First-principles data

With SevenNet-0 (machine-learned potential), we obtain for Ag2CoGeSe4 (Pmn21) (remark: not the ground state) a volume of 24.7 Å³/atom.
Calculations on rhombohedral Sn4Si3 (R3m, rhombohedral) with PET-OMat-S (machine-learned potential) yield a bulk modulus of 48 GPa.
Calculations on hexagonal VPtAl (P6_3/mmc, hexagonal) (spins ferromagnetic) with PBEsol (remark: doubtful) yield a magnetic moment of 0.06 μB/atom.
With r²SCAN+SOC, we obtain for tetragonal VRh8 (I4/mmm, tetragonal) (at 3 GPa) a volume of 13.5 Å³/atom.
With BEEF-vdW, we obtain for HgGaSSe (P63mc) a density of states within about 0.2 eV of the Fermi level of 0.381 states/eV per atom.
With r²SCAN, we obtain for hexagonal BaAlBO3F2 (P6_3/m, hexagonal) (at 4 GPa) an electron effective mass of 0.46 m_e.
Calculations on trigonal K2SrMnV2O8 (P-3m1, trigonal) with N12 (remark: doubtful: it includes the strain energy of another functional's geometry) yield a formation energy of -2.23 eV/atom.
Calculations on tetragonal Cd2GePbP4 (I-4, tetragonal) with SevenNet-0 (machine-learned potential) yield a bulk modulus of 48 GPa.
Calculations on rhombohedral Pd3NiSn2Sb6 (R-3, rhombohedral) (+0.5% biaxial strain in the (10-10) plane) with r²SCAN yield a density of states within about 0.4 eV of the Fermi level of 0.405 states/eV per atom, an energy relative to the unstrained cell of 0.340 meV/atom and a mean in-plane stress, positive in tension of 0.495 GPa.
With vdW-DF3-opt1, we obtain for rhombohedral LiIrSi2O6 (R3, rhombohedral) a volume of 8.6 Å³/atom.
When AgH4C2N3S2 (P21/c) is measured, the volume is 12.92 Å³/atom (100 K, diffraction). Calculations on monoclinic AgH4C2N3S2 (P2_1/c, monoclinic) with rVV10 yield a volume of 12.9 Å³/atom.
Calculations on PbSnTe2 (Amm2) with r²SCAN+rVV10 yield a density of 7.393 g/cm³, a mean distance to the nearest neighbour of 2.959 Å, a lattice constant a of 4.604 Å, a lattice constant b of 4.526 Å, a lattice constant c of 12.53 Å and a mean distance from the Te site to its first shell of neighbours of 3.138 Å.
With HSE06, we obtain for rhombohedral LiAuF2 (R-3m, rhombohedral) a density of 8.159 g/cm³, a mean distance to the nearest neighbour of 2.041 Å, a lattice constant a of 3.029 Å, a lattice constant c of 18.59 Å and a mean distance from the F site to its first shell of neighbours of 2.037 Å.
Calculations on hexagonal IrCu15 (P-6m2, hexagonal) with r²SCAN yield a volume of 11.7 Å³/atom.
Calculations on tetragonal Ta2Co2Al (P4/mbm, tetragonal) (+1.5% biaxial strain in the (001) plane) with LDA yield a mean in-plane stress, positive in tension of 4.117 GPa.
With mBJ, we obtain for tetragonal K5AgO2Te (P4/mmm, tetragonal) (remark: doubtful) a hole mass (harmonic mean over directions) of 3.089 m_e.
With AM05, we obtain for hexagonal CaPdO3 (P6_3mc, hexagonal) a formation energy of -1.32 eV/atom.
With PBEsol, we obtain for tetragonal UNiGa5 (P4/mmm, tetragonal) (remark: not the ground state) a formation energy of -0.32 eV/atom.
With HSE06, we obtain for cubic ordered Zr0.75Ti0.25O2 (P-43m, cubic) (+2.4% biaxial strain in the (001) plane) a calculated band gap of 5.05 eV.
Calculations on Y4Sb3Se (Pmm2) with WC yield a density of states within about 0.2 eV of the Fermi level of 0.361 states/eV per atom.
With r²SCAN, we obtain for monoclinic NiVO4 (P2/c, monoclinic) a density of 5.193 g/cm³, a mean distance to the nearest neighbour of 1.826 Å, a lattice constant a of 4.312 Å, a lattice constant b of 5.377 Å, a lattice constant c of 4.789 Å and a β of the conventional cell of 90.80 °.
Calculations on trigonal LaRh2O6 (P-31m, trigonal) with WC yield a calculated band gap of 0.00 eV.
As measured, CaB2O4 (orthorhombic, Pbcn) has a formation enthalpy of -2031 kJ/mol. Calculations on CaB2O4 (Cccm) with SCAN (remark: doubtful: it includes the strain energy of another functional's geometry) yield a formation energy of -2.89 eV/atom.
With r²SCAN, we obtain for NbW2Se2Te4 (P3m1) (remark: doubtful: it includes the strain energy of another functional's geometry) a formation energy of -0.38 eV/atom.
Calculations on cubic ordered HgSe0.75S0.25 (P-43m, cubic) with PBEsol yield a density of 7.916 g/cm³, a mean distance to the nearest neighbour of 2.600 Å, a lattice constant a of 6.080 Å and a mean distance from the Hg site to its 4 nearest neighbours of 2.633 Å.
Calculations on Ba4AsTe2Br (I4/mmm) (on the lattice of Ba4SbTe2Br) with PET-OMAD-S+D3(BJ) (machine-learned potential) yield a bulk modulus of 28 GPa.
Calculations on monoclinic C2H12Ga2N2 (P2_1/c, monoclinic) with vdW-DF-cx yield an electron effective mass of 1.06 m_e.
Calculations on trigonal Hf3TiS5Se3 (P3m1, trigonal) with HSE06+D3(BJ) yield a calculated smallest direct gap of 0.774 eV.
With HSE06+BSE, we obtain for rhombohedral Cs3MoO3H3 (R3, rhombohedral) (+2% uniaxial strain along [1-100]) a binding energy of the lowest direct exciton of 1.790 eV and an energy of the lowest bright exciton of 2.760 eV.
Calculations on monoclinic ZrHfPd2Si4 (Pm, monoclinic) with PET-OMAD-S (machine-learned potential) yield a shear modulus (Hill average) of 40.90 GPa, a Young's modulus (Hill average) of 111.9 GPa, a Poisson's ratio (Hill average) of 0.368, a longitudinal speed of sound in a polycrystal of 5.003 km/s, a transverse speed of sound in a polycrystal of 2.289 km/s and an elastic Debye temperature of 306.0 K.
With r²SCAN, we obtain for cubic W3Sn (Pm-3n, cubic) a density of 16.67 g/cm³, a mean distance to the nearest neighbour of 2.631 Å, a lattice constant a of 5.111 Å and a mean distance from the W site to its 14 nearest neighbours of 2.970 Å.
Calculations on monoclinic ordered AlI0.5Br0.5 (C2/m, monoclinic) with vdW-DF-C09 yield a calculated band gap of 0.33 eV.